First-principles data

We ran DFT (r2SCAN) on Al2 Cu1 Ni1 in P4/mmm and found that its formation energy is -0.48 eV/atom.
When silver is calculated with DFT-PBEsol, the density of states within about 0.4 eV of the Fermi energy is 0.301 states/eV per atom, the modulus of rigidity (Hill average) is 35.34 GPa, the Hill Young's modulus EH is 96.41 GPa, the elastic constant C11 is 142.7 GPa, the elastic constant C12 is 105.9 GPa and the elastic constant C44 is 54.61 GPa. In the lab, it shows a shear modulus of 27 GPa (approximate), a Young's modulus of 75.8 GPa (fcc), a C11 of 124 GPa (single crystal, 300 K), a C12 of 92 GPa (cubic, 298 K) and a C44 of 46.5 GPa (single crystal, 300 K).
When ordered In0.5Ga0.5As0.5Sb0.5 in P4mm is calculated with DFT-PBEsol, the wavenumber of the lowest-lying optical phonon at the Brillouin zone centre (negative if imaginary) is 21.52 cm⁻¹.
We ran DFT-PBEsol on ordered Sc0.25Al0.5Ga0.25N in R-3m and found that its modulus of rigidity (Hill average) is 168.8 GPa, its Hill Young's modulus EH is 409.6 GPa, its elastic constant C11 is 499.4 GPa, its elastic constant C12 is 125.8 GPa and its elastic constant C13 is 85.93 GPa.
When CaCu2 in I4/mmm is calculated with PET-MAD-S 1.6 (machine-learned potential), the atomic volume is 17.9 Å³ per atom.
We ran DFT-PBEsol on B2 P1 Sb1 in P-4m2 (at a pressure of 6 GPa) and found that its relative volume change is -4.090 %.
When loellingite iron diarsenide (uniaxially strained by +3% along [100]) is calculated with DFT-PBEsol, the lattice constant a is 5.409 angstrom, the unit cell dimension b is 5.880 angstrom, the lattice parameter c is 2.815 angstrom, the crystal density is 7.629 g/cm3, the ⟨dNN⟩ is 2.336 angstrom and the minimum first-shell distance around As is 2.336 angstrom. Experimentally, FeAs2 (Pnnm) has a = 5.301, b = 5.986, c = 2.882 Å (diffraction, on the paper's own axes). Experimentally, unstrained FeAs2 (Pnnm) has a density of 7.38 g/cm³.
When CrB-type ScSi in Cmcm is calculated with DFT-PBE, the density of states within about 0.2 eV of the Fermi energy is 0.532 states/eV per atom and the average Fermi velocity is 4.220 10⁵ m/s.
We ran DFT-PBE on rock-salt HfC in Fm-3m and found that its density of states within about 0.2 eV of the Fermi energy is 0.141 states/eV per atom, its modulus of rigidity (Hill average) is 185.1 GPa, its Hill Young's modulus EH is 442.1 GPa, its elastic constant C11 is 514.6 GPa, its elastic constant C12 is 104.2 GPa and its elastic constant C44 is 172.8 GPa. Measurements on it find a shear modulus of 193 GPa (B1 NaCl), a Young's modulus of 400 GPa (293 K), a C11 of 500 GPa (B1 NaCl, 298 K), a C12 of 114 GPa (B1 NaCl, 298 K) and a C44 of 180 GPa (B1 NaCl, 298 K).
We ran hybrid DFT (HSE06) on Al1 As1 B1 N1 in R3m (uniaxially strained by -3% along [0001]) and found that its calculated direct gap Eg,dir is 1.749 eV.
We ran DFT-PBEsol on Au2 Pt1 Sc3 in P-3m1 and found that its formation energy is -0.95 eV/atom.
We ran PET-OMat-S (machine-learned potential) on Al3 B1 P4 in P-43m and found that its average lattice thermal conductivity at room temperature is 69.38 W/m-K and its Tr(κL)/3 at room temperature with zero isotopic mass variance is 69.59 W/m-K.
We ran DFT (r2SCAN) on C1 Mo1 N2 Nb2 in P-6m2 and found that its density of states within about 0.2 eV of the Fermi energy is 0.291 states/eV per atom, its unscreened plasma energy averaged over polarisation directions is 2.651 eV, its Drude ħω_p (ab-plane component) is 3.160 eV, its unscreened plasma frequency along c is 1.057 eV, its orientation-averaged ρλ product is 23.46 10⁻¹⁶ Ω m² and its ab-plane ρ × λ is 16.51 10⁻¹⁶ Ω m².
When C2 Pt1 Rb2 in P-3m1 (+3% (0001) biaxial strain) is calculated with DFT-PBEsol (remark: doubtful), the hole effective mass (harmonic mean over directions) is 0.431 mₑ.
We ran DFT-PBEsol on Al1 Rh1 in P3m1 (remark: doubtful) and found that its average Fermi velocity is 4.603 10⁵ m/s.
When As1 Mg1 Na1 in P4/nmm is calculated with DFT-PBEsol, the atomic volume is 22.7 Å³ per atom. Measurements on it find a volume of 23.26 Å³/atom (diffraction).